Calculated properties

## TaC (Fm$\bar{3}$m), in the PaC lattice
DFT-LDA results
remark: without LO-TO splitting
highest optical phonon frequency at Γ: 84 cm^-1

## ZrO$_{2}$ (Pnma)
GGA-PBE results
remark: without LO-TO splitting
highest optical phonon frequency at Γ: 924 cm^-1
expt.: ZrO2 (monoclinic, P21/c): highest zone-centre phonon = 753 cm⁻¹ (powder, Raman spectroscopy)

## Ca$_{6}$BiSiN$_{2}$ (Fm$\bar{3}$m)
DFT-LDA results
remark: without LO-TO splitting
highest optical phonon frequency at Γ: 430 cm^-1

## TaHfWC$_{3}$ (Imm2)
MACE-MPA-0 (machine-learned potential) results
remark: without LO-TO splitting
highest optical phonon frequency at Γ: 628 cm^-1

## LaGe$_{2}$TaO$_{8}$ (I$\bar{4}$m2)
SevenNet-l3i5 (machine-learned potential) results
remark: without LO-TO splitting
highest optical phonon frequency at Γ: 840 cm^-1

## Ge5Si3 (P3m1), +0.5% biaxial strain in the (0001) plane
Tersoff (force field) results
remark: without LO-TO splitting
highest optical phonon frequency at Γ: 435 cm^-1

## LiInO$_{2}$ (Cmmm)
SevenNet-l3i5 (machine-learned potential) results
remark: without LO-TO splitting
highest optical phonon frequency at Γ: 528 cm^-1

## TiSnS$_{3}$Se (P3m1)
rVV10 results
remark: without LO-TO splitting
highest optical phonon frequency at Γ: 343 cm^-1

## Rb$_{4}$SnS$_{4}$ (P$\bar{4}$3m), in the Cs$_{4}$SnS$_{4}$ lattice
GGA-PBE results
remark: without LO-TO splitting
highest optical phonon frequency at Γ: 298 cm^-1

## LaYRh$_{6}$Al$_{4}$ (P6/mmm)
PET-OMat-S (machine-learned potential) results
remark: without LO-TO splitting
highest optical phonon frequency at Γ: 413 cm^-1

## InGa$_{2}$AlO$_{6}$ (R3)
MACE-MPA-0 (machine-learned potential) results
remark: without LO-TO splitting
highest optical phonon frequency at Γ: 644 cm^-1

## PbAl$_{2}$HfO$_{6}$ (I$\bar{4}$2m)
MACE-MPA-0 (machine-learned potential) results
remark: without LO-TO splitting
highest optical phonon frequency at Γ: 710 cm^-1

## K$_{2}$TaNbO$_{6}$ (Fm$\bar{3}$m), under 2.5 GPa pressure
DFT-LDA results
remark: without LO-TO splitting
highest optical phonon frequency at Γ: 946 cm^-1

## TiAl$_{3}$ (Cmmm)
PET-OMat-S (machine-learned potential) results
remark: without LO-TO splitting
highest optical phonon frequency at Γ: 368 cm^-1

## WSe$_{3}$ (P$\bar{4}$2$_{1}$m)
PET-MAD-S 1.6 (machine-learned potential) results
remark: doubtful; without LO-TO splitting
highest optical phonon frequency at Γ: 357 cm^-1

## SnS$_{2}$, 2D sheet
GGA-PBEsol results
remark: without LO-TO splitting
highest optical phonon frequency at Γ: 357 cm^-1